Calculated properties

HfZrAl (space group P63/mmc)
functional: BEEF-vdW
volume per atom: 20.3 Å³/atom

Co2Au2TeO6 (space group C2/m, No. 12)
functional: r²SCAN
volume per atom: 13.9 Å³/atom

NaBrF2 (space group R-3m, No. 166), at 15 GPa
functional: DFT-LDA
volume per atom: 13.3 Å³/atom

AlAgGeO4 (space group I-4, No. 82), +2.4% biaxial strain in the (001) plane
functional: CHGNet 0.3.0 (machine-learned potential)
volume per atom: 15.2 Å³/atom

CH3Cl (space group Cmc21, No. 36), at 1.5 GPa
functional: rVV10
volume per atom: 10.2 Å³/atom

Mg6GeO8 (space group Fm-3m, No. 225), +0.8% biaxial strain in the (001) plane
functional: GGA-PBEsol
volume per atom: 10.0 Å³/atom

PtTaF6 (space group C2/m), -3.6% biaxial strain in the (100) plane
functional: r²SCAN+rVV10
volume per atom: 14.3 Å³/atom

YC (space group P-6m2)
functional: r²SCAN+SOC
volume per atom: 16.7 Å³/atom

cadmium aluminate (CdAl2O4) (space group P21/m, No. 11)
functional: GGA-PBEsol
volume per atom: 10.4 Å³/atom

S (space group I4/mmm), at 2 GPa
functional: rVV10
volume per atom: 21.5 Å³/atom
expt.: S (Fddd) at ambient pressure: volume 25.78 Å³/atom (diffraction)

Cu2La2O5 (space group Pbam, No. 55), +1.2% biaxial strain in the (001) plane
functional: HSE
volume per atom: 12.6 Å³/atom
expt.: unstrained Cu2La2O5 (Pbam): volume 12.53 Å³/atom (diffraction)

Ga2Sb2Se3Te3 (space group P2/m, No. 10)
functional: HSE06+D3(BJ)
volume per atom: 25.4 Å³/atom